Calculated properties

Calculations on α-SnO (P4/nmm) (+1% biaxial strain in the (001) plane) with r2SCAN+rVV10 yield a volume of 17.4 Å³/atom. Measurements on unstrained SnO (P4/nmm) find a volume of 17.46 Å³/atom (diffraction).
With MACE-MPA-0 (machine-learned potential), we obtain for AlSc6LaN8 (Pmm2) a volume of 12.1 Å³/atom.
Calculations on Zr5CN4 (C2/m) with DFT-PBEsol yield a ΔHf of -1.79 eV/atom.
With DFT (r2SCAN), we obtain for HfPtCl6 (P312) (at 3 GPa) a near-Fermi-level density of states (DOS, window half-width ≈ 0.2 eV) of 0.821 states/eV per atom.
With PBE0@PBE, we obtain for LiSbTe2 (Fd-3m) a calculated VBM–CBM gap of 1.86 eV.
Calculations on In2SeS (P-6m2) with DFT (r2SCAN) (remark: doubtful: it includes the strain energy of another functional's geometry) yield a ΔHf of -0.69 eV/atom.
Calculations on Bi4PO4Cl (C2/m) with DFT-PBEsol yield a lowest zone-centre optic mode frequency (negative when imaginary) of 36.22 cm⁻¹.
Calculations on lead fluoride (PbF2) (P41212) with DFT-PBEsol yield a mass density of 7.671 g/cm³, an average nearest-neighbor distance ⟨dNN⟩ of 2.334 Å, an a of 5.140 Å and an average Pb-site bond length (4 nearest neighbors) of 2.369 Å. Experiment gives PbF2 (phase not stated) a density of 8.24 g/cm³ (293 K, one of two values).
Calculations on RePt2Ni (P4/mmm) with DFT-PBEsol yield a volume of 13.8 Å³/atom.
With DFT-PBEsol, we obtain for hexagonal copper(II) selenide (+2% uniaxial strain along [0001]) an a of 3.958 Å, a unit-cell edge length c of 17.55 Å, a mass density of 5.964 g/cm³, an average nearest-neighbor distance ⟨dNN⟩ of 2.355 Å, a shortest bond length from Cu to its first coordination sphere of 2.285 Å and a distance from copper to the furthest atom in its first coordination sphere of 2.476 Å. Experimentally, unstrained CuSe (P63/mmc) has a = 3.939, c = 17.25 Å (powder, X-ray diffraction) and a density of 6 g/cm³.
With DFT-PBE, we obtain for Sn2Cu3Ni3 (Pmm2) (-0.5% uniaxial strain along [001]) a near-Fermi-level density of states (DOS, window half-width ≈ 0.2 eV) of 0.513 states/eV per atom.
Calculations on PtMn2In6O8 (Fm-3m) with PBE+U yield a ΔHf of -1.64 eV/atom.